DFT results

According to LDA, γ-GaSe in R3m (+1.6% uniaxial strain along [1-100]) has a volume of 24.2 Å³ per atom. Experiment gives unstrained GaSe (P63/mmc) a volume of 24.24 Å³/atom (diffraction).